Simulation summary

InGaP2 (#31), (100) surface, 4.0-Å-thick slab
functional: CHGNet 0.3.0 (machine-learned potential)
surface formation energy: 0.28 J m⁻²

Al7P3Sb2As2 (#1)
functional: PET-OMat-S (machine-learned potential)
V/N: 24.0 Å3/atom

HfZr2Se6 (C2/m), sheet, 2 layers
functional: HSE06@PBE
calculated E_gap: 1.10 eV

PdPTe (Cm), (010) surface, 7.3 Å film
functional: DFT (LDA)
surface formation energy: 0.83 J m⁻²

Ti3Pb, (0001) film, about 10 Å thick
functional: WC
remark: doubtful: a missing or small moment may come from starting with too little spin, or none
density of states within about 0.2 eV of the Fermi energy: 1.546 states/eV per atom

MgZn3O4 (#6), neutral vacancy on the zinc sublattice (site 2 of 3), 32-atom simulation cell
functional: DFT (PBEsol)
remark: doubtful: the moment doesn't fit the electron count, so bands are partly filled on this k-mesh
net spin magnetisation per cell: 1.88 Bohr magnetons
highest spin magnetic moment among all atomic sites: 0.227 Bohr magnetons

M'-type yttrium tantalate, (010) surface, 16.3-Å-thick slab
functional: SevenNet-0 (machine-learned potential)
surface formation energy: 0.63 J m⁻²

Cd2SSe (#160), antimony-for-selenium substitution, 1/7 substitution
functional: DFT (PBE)
remark: doubtful: the moment doesn't fit the electron count, so bands are partly filled on this k-mesh
net spin magnetisation per cell: 0.857 Bohr magnetons
highest spin magnetic moment among all atomic sites: 0.166 Bohr magnetons

SnGeSi2O8 (Immm), Ga substituting for Sn, 1 in 4
functional: PET-OMat-S (machine-learned potential)
substitution energy E_sub: 0.06 eV

YBa2Cu3O7 (#47)
functional: DFT (r2SCAN)
lattice constant a: 3.811 Å
cell parameter along the b axis: 3.873 Å
unit cell dimension c: 11.64 Å
expt.: a = 3.816, b = 3.882, c = 11.655 Å (diffraction, on the paper's own axes)

scandium aluminate (#155), magnesium-for-aluminum substitution, 25% Mg-doped
functional: AM05
remark: doubtful: a missing or small moment may come from starting with too little spin, or none
net spin magnetisation per cell: 0.000 Bohr magnetons
highest spin magnetic moment among all atomic sites: 0.000 Bohr magnetons

LiF2H (#166), neutral vacancy on the fluorine sublattice, (0001) biaxial strain ε = -2% (indexed on the ordered crystal's axes), 32 atoms per cell
functional: DFT (PBE)
calculated width of the largest electronic gap close to EF: 2.538 eV
calculated HOMO-LUMO gap: 2.504 eV

tetragonal scheelite bismuth vanadate, (001) surface, 11.6-Å-thick slab
functional: PBE+U
ionisation energy: 7.05 eV

ScAg2, (100) film, about 7 Å thick
functional: DFT (PBE)
lattice constant a: 3.568 Å
cell parameter along the b axis: 8.969 Å
average nearest-neighbor distance ⟨dNN⟩: 2.850 Å
geometric thickness (center to center of the outermost atoms): 5.285 Å

HfZrSi2 (#11), (010) surface, 3.8-Å-thick slab
functional: PW91
remark: doubtful: it includes the strain energy of another functional's geometry
surface formation energy: 1.93 J m⁻²

FeCoPd (#107)
functional: EAM (force field)
remark: doubtful: it relaxed to a cell whose proportions differ from the given one's by over 8%
V/N: 12.6 Å3/atom

CuS2 (Pa-3), (001) surface, 8.7 Å film
functional: DFT (PBE)
average nearest-neighbor distance ⟨dNN⟩: 2.165 Å
geometric slab thickness excluding atomic radii: 7.082 Å
min. internuclear distance: 2.040 Å

SnSiGe (#8)
functional: PET-OMAD-S (machine-learned potential)
E_f: 0.07 eV per atom

Ba4Si5Ge3 (C2)
functional: DFT (LDA)
remark: doubtful: it includes the strain energy of another functional's geometry
energy relative to the composition-weighted average of BaGe2 and BaSi2 in their I41/amd forms: 7.196 meV atom⁻¹

Ca2SbBr (#187), (11-20) surface, 7.9-Å-thick slab
functional: HSE06@PBE
ionisation energy: 4.23 eV

Sc2Y3AlN6 (#10), neutral vacancy on the yttrium sublattice (site 1 of 2), 24-atom supercell, referenced to the pure elements
functional: DFT (PBEsol)
remark: doubtful: it includes the strain energy of another functional's geometry
ΔEf: 8.96 eV

In2SiGeO7 (Cm)
functional: MACE-MPA-0 (machine-learned potential)
K0: 129 GPa

ZnInGaTe4 (I-4)
functional: DFT (PBEsol)
V/N: 31.1 Å3/atom

Sr3CaPb2Ti2O12 (#81)
functional: DFT (PBEsol)
remark: doubtful
hole conductivity effective mass (directional harmonic mean): 2.855 m_e

LiAg3 (#139), (100) surface, 3.9-Å-thick slab
functional: DFT (LDA)
vacuum work function: 4.36 eV

Ta2WCN2 (#38), (010) surface, 18.4-Å-thick slab
functional: DFT (PBEsol)
density of states within about 0.2 eV of the Fermi energy: 0.345 states/eV per atom

Bi3Sb3Se4S2 (#156), neutral antimony-on-selenium antisite (site 2 of 4), 36-atom simulation cell
functional: DFT (LDA)
density of states within about 0.4 eV of the Fermi energy: 0.203 states/eV per atom

zinc-blende CdTe (F-43m), neutral Te vacancy, 32-atom cell
functional: DFT (PBE)
mean radial displacement of the defect's first coordination shell (positive outward): -0.090 Å
displacement d_max of the most displaced host atom: 0.916 Å

SiC4 (#160), nitrogen-for-carbon substitution (site 8 of 8), 1/32 substitution
functional: DFT (PBEsol)
remark: doubtful
net spin magnetisation per cell: 0.050 Bohr magnetons
highest spin magnetic moment among all atomic sites: 0.003 Bohr magnetons

TaVC (#156)
functional: DFT (PBEsol)
C33: 476.4 GPa
C44: 100.2 GPa

WMoN2 (P3m1), (11-20) surface, 8.7 Å film
functional: PW91
density of states within about 0.2 eV of the Fermi energy: 0.564 states/eV per atom

PdCoO2 delafossite
functional: DFT (PBEsol)
Fermi-surface average of vF: 5.238 10⁵ m/s